Simulation summary

When In4TeSeS2 in P3m1 is calculated with PBE+D3(BJ), the Voigt–Reuss–Hill shear modulus is 15.27 GPa, the Hill-averaged Young's modulus is 38.60 GPa, the elastic modulus C11 is 63.11 GPa, the elastic modulus C12 is 21.08 GPa and the elastic modulus C13 is 13.89 GPa.
When hexagonal WO3 in P6/mmm is calculated with PET-OMAD-S (machine-learned potential), the Voigt–Reuss–Hill shear modulus is 111.2 GPa, the Hill-averaged Young's modulus is 275.7 GPa, the elastic modulus C11 is 370.6 GPa, the elastic modulus C12 is 86.05 GPa, the elastic modulus C13 is 30.89 GPa and the elastic modulus C33 is 567.8 GPa.
We ran MACE-MPA-0 (machine-learned potential) on NbMoC in P4/nmm and found that its Voigt–Reuss–Hill shear modulus is 130.3 GPa, its Hill-averaged Young's modulus is 338.6 GPa, its elastic modulus C11 is 471.7 GPa, its elastic modulus C12 is 203.0 GPa, its elastic modulus C13 is 193.5 GPa and its elastic modulus C33 is 411.4 GPa.
When Li3Mn3SbO8 in C2/m is calculated with MACE-MPA-0 (machine-learned potential), the Voigt–Reuss–Hill shear modulus is 41.62 GPa, the Hill-averaged Young's modulus is 107.7 GPa, the Voigt-Reuss-Hill Poisson ratio ν_VRH is 0.294, the longitudinal wave velocity of the polycrystalline aggregate is 5.755 km s⁻¹, the v_t (polycrystal) is 3.108 km s⁻¹ and the Θ_D (elastic) is 461.8 K.
When rock-salt ScN is calculated with r²SCAN, the Voigt–Reuss–Hill shear modulus is 169.5 GPa, the Hill-averaged Young's modulus is 402.4 GPa, the elastic modulus C11 is 419.9 GPa, the elastic modulus C12 is 111.3 GPa and the elastic modulus C44 is 180.5 GPa.
We ran PET-OMat-S (machine-learned potential) on PbTaCSn in P3m1 and found that its Voigt–Reuss–Hill shear modulus is 12.81 GPa, its Hill-averaged Young's modulus is 35.93 GPa, its elastic modulus C11 is 115.5 GPa, its elastic modulus C12 is 61.06 GPa, its elastic modulus C13 is 35.18 GPa and its elastic modulus C33 is 78.85 GPa.
We ran PET-MAD-S 1.6 (machine-learned potential) on Mg3SSe2 in P-3m1 and found that its Voigt–Reuss–Hill shear modulus is 48.18 GPa, its Hill-averaged Young's modulus is 117.5 GPa, its elastic modulus C11 is 134.8 GPa, its elastic modulus C12 is 37.63 GPa, its elastic modulus C13 is 36.79 GPa and its elastic modulus C33 is 135.8 GPa.
Experiment gives FeSi (P213) a shear modulus of 116.5 GPa (ultrasonic interferometry with synchrotron X-rays), a Young's modulus of 310 GPa, a C11 of 316.7 GPa (single crystal, 300 K), a C12 of 112.9 GPa (single crystal, 292.8 K, ultrasonic pulse-echo) and a C44 of 125.2 GPa (single crystal, 300 K). We ran MACE-MPA-0 (machine-learned potential) on ε-FeSi in P213 and found that its Voigt–Reuss–Hill shear modulus is 127.0 GPa, its Hill-averaged Young's modulus is 310.2 GPa, its elastic modulus C11 is 360.4 GPa, its elastic modulus C12 is 98.18 GPa, its elastic modulus C44 is 124.3 GPa and its Voigt-Reuss-Hill Poisson ratio ν_VRH is 0.221.